Calculated properties

calcite-type zinc carbonate / PBE / maximum zone-centre vibrational frequency of the computational cell: 1370 1/cm
Mo2Ta [P-3m1] / AM05 / cell volume per atom: 15.9 Å³ per atom
KTaO3 (potassium tantalate) [Pm-3m], biaxial ε∥ = +2.4%, (001) plane / PBEsol / lowest ω_opt(Γ) (< 0 if imaginary): -192.9 1/cm
GaAs (gallium arsenide), -1.2% [110] uniaxial strain / PET-OMat-S (machine-learned potential) / total energy per atom referenced to zero strain: 1.128 meV atom⁻¹ / uniaxial stress (tension positive): -1.252 GPa
CsCl-type ZnAu, +0.5% [111] uniaxial strain / PBE / bulk resistivity × MFP, basal plane: 8.498 10⁻¹⁶ Ω m² / ρλ along the c-axis: 8.150 10⁻¹⁶ Ω m² / total energy per atom referenced to zero strain: 0.239 meV atom⁻¹ / uniaxial stress (tension positive): 0.888 GPa
Nb2TaTiN4 [P4mm] / r2SCAN+SOC (remark: doubtful: it includes the strain energy of another functional's geometry) / formation enthalpy: -1.31 eV atom⁻¹
delafossite silver indium oxide, biaxial ε∥ = +3%, (0001) plane / CHGNet 0.3.0 (machine-learned potential) / total energy per atom referenced to zero strain: 11.86 meV atom⁻¹ / mean in-plane stress (negative in compression): 3.596 GPa
TiTaW2 [P4mm] / EAM (force field) / C44: 122.1 GPa / Poisson's ratio νH in the Hill approximation: 0.300 / longitudinal wave speed cL in a polycrystal: 4.815 km s⁻¹ / transverse sound velocity vt of the polycrystalline aggregate: 2.571 km s⁻¹ / Debye temperature from elastic wave velocities: 334.8 K
B2 GaNi [Pm-3m], keeping the NiAl lattice / PBEsol / magnetic moment per atom: 0.00 μB/atom
cubic rubidium telluride / PBEsol / calculated density: 3.309 g/cm^3 / ⟨dNN⟩: 3.651 Å / unit-cell edge length a: 8.431 Å / mean distance between the rubidium site and the 4 closest atoms: 3.651 Å; vs experiment: a = 8.49 Å (powder); Rb2Te (phase not stated): density 3.62 g/cm³ (pycnometric)
wurtzite CdS [P63mc] / PBEsol / VRH shear modulus G: 17.31 GPa / VRH-averaged elastic modulus E: 47.50 GPa / C11: 86.07 GPa / C12: 52.78 GPa / C13: 45.42 GPa; vs experiment: shear modulus 15 GPa (hexagonal, polycrystal, 293 K), Young's modulus 45 GPa, C11 84.32 GPa (hexagonal, single crystal), C12 52.1 GPa (hexagonal (6mm), single crystal), C13 45.67 GPa (B4 (α-ZnS type), 300 K)
YTe [P-6m2] / PET-OMAD-S (machine-learned potential) (remark: without LO-TO splitting) / highest optical phonon frequency at Γ: 186 1/cm
beta-cristobalite SiO2 [I-42d] / LDA / cell volume per atom: 13.0 Å³ per atom; vs experiment: SiO2 (P3221): volume 12.55 Å³/atom (diffraction)
rock-salt RbI [Fm-3m] / PBE / bulk elastic modulus: 9 GPa; vs experiment: bulk modulus 10.6 GPa (300 K)
W3Ag [Pm-3m] / r2SCAN / cell volume per atom: 15.9 Å³ per atom
delafossite CuAlO2 [R-3m], -3% biaxial strain in the (0001) plane / PBEsol / total energy per atom referenced to zero strain: 21.70 meV atom⁻¹ / mean in-plane stress (negative in compression): -12.02 GPa